SrSn2NiF8 [#10], with the lattice vectors of SrCo2NiF8 by DFT (PBEsol) -> mean NN distance 2.066 Å, average nearest-neighbor distance at the 6-coordinate Sn site 2.278 Å
Mo3Sb [Pm-3n], +3% biaxial strain in the (001) plane by DFT (PBEsol) -> atomic volume 16.9 A^3/atom
Lu2Mo2C3 [#12], +1.5% isotropic strain within the (001) plane by DFT (r2SCAN) -> reflectance (589 nm) 44.59 %, refractive index n (λ = 589 nm) 3.246, k at 589 nm 2.325, refractive index n (λ = 193 nm) 2.102, k at 193 nm 2.034
LaCuSb2O7Cl [P4/mmm] by revTPSS -> electronic density of states near the Fermi level (within about 0.4 eV) 0.269 states/eV per atom, spin polarization ratio near the Fermi energy -37.96 %, largest local magnetic moment (spin contribution) 0.639 μ_B
CaTiSe3 [Pm-3m] by SevenNet-l3i5 (machine-learned potential) -> formation enthalpy -1.16 eV atom⁻¹
SrLaGa8 [C2/m], +1% biaxial strain in the (001) plane by DFT (PBEsol) -> atomic volume 20.7 A^3/atom
ScNi3Ga2 [P63/mmc], -1% uniaxial strain along [0001] by DFT (r2SCAN) -> atomic volume 13.3 A^3/atom
ZnS [P3m1], at 4 GPa by MACE-MPA-0 (machine-learned potential) -> atomic volume 19.2 A^3/atom [experiment: ZnS (10-layer polytype, P63mc) at ambient pressure: volume = 19.76 Å³/atom (diffraction)]
Cu5AuAg2In6Sn2 [#42], +2.4% isotropic strain within the (010) plane by PET-OMAD-S (machine-learned potential) -> strain energy E_s 4.865 meV per atom, half-trace of the in-plane stress tensor (compression negative) 1.537 GPa
Ru7Pt [#123] by DFT (r2SCAN) -> atomic volume 13.8 A^3/atom
Sc4NiIn3 [#123], ferromagnetic configuration by DFT (r2SCAN) -> electronic density of states near the Fermi level (within about 0.4 eV) 0.575 states/eV per atom, spin polarization ratio near the Fermi energy 16.97 %, largest local magnetic moment (spin contribution) 0.320 μ_B
MnIr2Ge [#225] by DFT (PBEsol) -> atomic volume 13.9 A^3/atom
AgAuAl [#63] by PET-OMat-S (machine-learned potential) -> total-energy difference E − E(ordered Fmm2) -16.07 meV per atom
TaVSi [P4/nmm] by MS-B86bl -> electronic density of states near the Fermi level (within about 0.2 eV) 0.514 states/eV per atom
vanadium(IV) oxide [#225] by DFT (r2SCAN) -> bulk modulus B_0 274 GPa [experiment: VO2 (monoclinic M1, P21/c): bulk modulus = 213 GPa (300 K, high-pressure powder XRD)]
In2AlAsSb2 [#22], under uniaxial strain of +3% in the [001] direction, other dimensions fixed by DFT (r2SCAN) -> mean NN distance 2.842 Å, d_min(In–first shell) 2.867 Å, longest center-to-vertex distance in the In coordination polyhedron 3.202 Å